Task: estimate the DFT (PBEsol) result for Ta substituting for W in NbW2CN2 (P-6m2) (under -2.4% of biaxial strain in the (0001) plane (on the ordered crystal's own axes), 1 in 8).
Answer: density of states within about 0.4 eV of the Fermi energy 0.218 states/eV per atom

Q: What does DFT (PBE) give for a neutral Be-on-Ge antisite defect (site 2 of 2) in BeGeAsP (Pm, #6) (32-atom cell)?
A: The density of states within about 0.4 eV of the Fermi energy is 0.187 states/eV per atom.

Q: What does DFT-LDA give for GeSc₂TeS₃ (Imm2, #44)?
A: The calculated VBM–CBM gap is 0.00 eV.

Q: What does DFT (PBE) give for Zn substituting for Rh in RhAl3 (P4/mmm) (1 in 8)?
A: The a is 2.836 Å, the cell length c is 7.634 Å, the doped-site bond distance d_avg, averaged over the 12 nearest neighbours is 2.709 Å and the change in average atomic volume is -0.033 %.

Q: What does DFT (PBE) give for a neutral N vacancy (site 2 of 2) in β-Ge3N4 (P63/m) (28-atom cell) (remark: doubtful: the moment doesn't fit the electron count, so bands are partly filled on this k-mesh)?
A: The calculated width of the largest electronic gap close to EF is 1.568 eV and the calculated HOMO-LUMO gap is 0.000 eV.

Q: What does LAK give for La₅Sb₃ (P6₃/mcm, #193) (remark: doubtful)?
A: The density of states within about 0.4 eV of the Fermi energy is 0.874 states/eV per atom.

Q: What does hybrid DFT (HSE06) give for KInTe₂(101) (I4/mcm, #140) (11.1 Å film)?
A: The calculated VBM–CBM gap is 1.97 eV.

Q: What does DFT (PBEsol) give for Co₉S₈ (I4/mmm, #139)?
A: The density of states within about 0.4 eV of the Fermi energy is 0.449 states/eV per atom.

Q: What does DFT (PBEsol) give for Y₂ScInN₄(112̄0) (R3̄m, #166) (5.0 Å film)?
A: The γ_surf is 2.42 J/m2.

Q: What does DFT (PBE) give for vacancy-ordered double perovskite Cs₂SnI₆(111) (20.9 Å film)?
A: The IP is 5.70 eV.
In the lab, Cs2SnI6 (Fm-3m) shows an ionisation energy of 5.94 eV (powder, 300 K, UPS).

Task: estimate the MACE-MPA-0 (machine-learned potential) result for MnSb (P6₃/mmc, #194).
Answer: mean atomic volume 20.2 Å^3/atom
Experimentally, MnSb (P63/mmc) has a volume of 21.57 Å³/atom (diffraction).

Q: What does DFT (r2SCAN) give for vacancy-ordered double perovskite Cs₂MoCl₆(111) (Fm3̄m, #225) (6.1 Å film)?
A: The conduction band minimum below the vacuum level is 5.08 eV.

Q: What does PBE+D3(BJ) give for a freestanding sheet of β-V₂O₅ (1 layer)?
A: The conduction-band effective mass is 0.69 m0.

Q: What does DFT (PBE) give for the (11-20) surface of ScZnAlO4 (R3m) (6.4 Å film)?
A: The calculated direct band gap is 3.340 eV.

Q: What does DFT (r2SCAN) give for a (110)-oriented film of AlAs (about 8 Å thick, with N for the outermost As)?
A: The IP is 4.87 eV.

Task: estimate the DFT (r2SCAN) result for Al substituting for Si (next to 3 Si and 1 Sn) in Si₃Ge₂Sn (P3m1, #156) (1 in 12).
Answer: density of states within about 0.4 eV of the Fermi energy 0.099 states/eV per atom